Simulation summary

With PBE+D3(BJ), we obtain for ordered W₀.₇₅Mo₀.₂₅S₂ in P6̄m2, No. 187 a volume of 17.4 Å³ per atom. With CHGNet 0.3.0 (machine-learned potential), we obtain for o-HfO₂ in Pca2₁, No. 29 (+3% biaxial strain in the (001) plane, other dimensions held) (remark: doubtful) an energy relative to the unstrained cell of 14.43 meV/atom and a mean in-plane stress, positive in tension of -0.326 GPa. With PBEsol, we obtain for Ba3SnHf2O9 in P4/mmm a volume of 14.3 Å³ per atom. Calculations on TaTi2VSi4 in Pmm2 (at 4 GPa) with PBEsol yield a lattice constant a of 3.453 Å, a lattice constant b of 7.487 Å, a lattice constant c of 4.295 Å, a density of 6.581 g/cm³, a mean distance to the nearest neighbour of 2.536 Å and a shortest distance from Si to its first shell of neighbours of 2.525 Å. With r2SCAN, we obtain for ordered Ga₀.₄Al₀.₆As in C2, No. 5 a volume of 22.8 Å³ per atom. Calculations on ordered Cd₀.₆₂₅Zn₀.₃₇₅S in Cm, No. 8 with MACE-MPA-0+D3(BJ) (machine-learned potential) yield a formation energy of -0.74 eV per atom. With MEAM (force field), we obtain for hcp Mg in P63/mmc (-1.5% biaxial strain in the (10-10) plane) a volume of 22.7 Å³ per atom. When unstrained Mg (P63/mmc) is measured, the volume is 23.24 Å³/atom (diffraction). Calculations on a 2D form of InSe with rSCAN yield a mean electron effective mass of 0.31 electron masses. With r²SCAN+D3(BJ), we obtain for ordered ReS₀.₅Se₁.₅ in P3̄m1, No. 164 (remark: doubtful: it relaxed to a cell whose proportions differ from the given one's by over 8%) a formation energy of -0.21 eV per atom. With RPBE, we obtain for a 2D form of ordered WS₁.₅Te₀.₅ (remark: doubtful) an electron affinity of 3.25 eV. Calculations on Ba₄O₅Pb in I4/mmm, No. 139 with PBE yield a volume of 21.4 Å³ per atom. With LDA, we obtain for NaNiO₂ in Cmcm, No. 63 (spins ferromagnetic) a net magnetic moment of 0.25 μB per atom.